Calculated properties

1. As1 Cl1 Se1 (space group C2/m), two-dimensional crystal, 3-layer slab: r²SCAN conduction band minimum below the vacuum level 4.83 eV
2. Cu2 Hg1 S3 Se1 Sn1 (space group Cm): r²SCAN mean bond length at the Se site for 4-fold coordination 2.529 Å, mean bond length at the S site for 4-fold coordination 2.410 Å
3. Hg1 Se2 Zn1(110) (space group I4̄2d), slab thickness = 8.3 Å: HSE γ_surf 0.24 J/m^2
4. Ag5 Sc4 Zr1(110) (space group P4/mmm), slab thickness = 7.1 Å: HSE (remark: doubtful: it includes the strain energy of another functional's geometry) γ_surf 1.28 J/m^2
5. La2OSeF2 (space group R-3m), Bi substituting for Se, 16.7% Bi: GGA-PBEsol (remark: doubtful: the moment doesn't fit the electron count, so bands are partly filled on this k-mesh) net spin magnetisation per cell 0.750 Bohr magnetons, largest atomic spin magnetic moment 0.324 Bohr magnetons
6. zinc peroxide (space group Pa3̄), Mg_{Zn}, on 1 of 16 sublattice sites: HSE lattice parameter a 4.882 Å, average of the 6 shortest interatomic distances from the doping site 2.088 Å, atomic volume change ΔΩ/Ω0 -0.191 %
7. rutile VO2 (space group P42/mnm), (110) surface, 6.4 Å film: HSE ionisation energy 7.12 eV
8. Al3 Ca2 Si4 (space group P2₁): HSE N(E) within ~0.4 eV of EF 0.288 states/eV per atom
9. Ti5ZnSb2 (space group I4/mcm), (101) surface, 11.4 Å film: LDA N(E) within ~0.2 eV of EF 1.139 states/eV per atom
10. Ir2 Nb1 W1 (space group Pmmm), neutral V_{W}, 32-atom host supercell: GGA-PBEsol N(E) within ~0.4 eV of EF 0.752 states/eV per atom
11. post-perovskite calcium stannate: WC effective mass of electrons 0.30 m0
12. Al1 Bi1 O3, (100) slab, thickness ≈ 8 Å, indices referred to the ordered cell, La substituted for the outermost Bi: HSE conduction band minimum below the vacuum level 2.37 eV
13. Mg3Y3IrPt2 (space group P31m), neutral Mg-on-Y antisite, 27-atom cell, from the pure elements: GGA-PBEsol ΔEf 0.90 eV
14. manganese(II) fluorosulfate (space group P3̄), neutral Mn_{S}, 33-atom host supercell: r2SCAN+rVV10 average nearest-neighbor outward relaxation at the defect site 0.203 Å, largest atomic shift in the host crystal 0.281 Å
15. Cu2 Hf1 Ti3 (space group P4mm), neutral V_{Ti} (12-fold site), pure-element reservoirs, 24-atom supercell: OFR2 (remark: doubtful: it includes the strain energy of another functional's geometry) ΔEf 2.99 eV
16. Cu3 Mo2 O9 (space group P1̄): vdW-DF (remark: doubtful: the moment doesn't fit the electron count, so bands are partly filled on this k-mesh) largest atomic spin magnetic moment 0.295 Bohr magnetons [lab value: Cu3 Mo2 O9 (monoclinic P2_1/m, P21/m): ordered moment 0.57 μB (for Cu, 1.6 K, neutron powder diffraction)]